DFT-r2SCAN predicts that SiSe2 (space group Pa-3) has a volume per atom of 19.5 Å^3/atom. Measurements on SiSe2 (Ibam) find a volume of 28.25 Å³/atom (diffraction).
DFT-HSE06 gives FeWB4 (space group Immm) (remark: doubtful) a volume per atom of 8.5 Å^3/atom.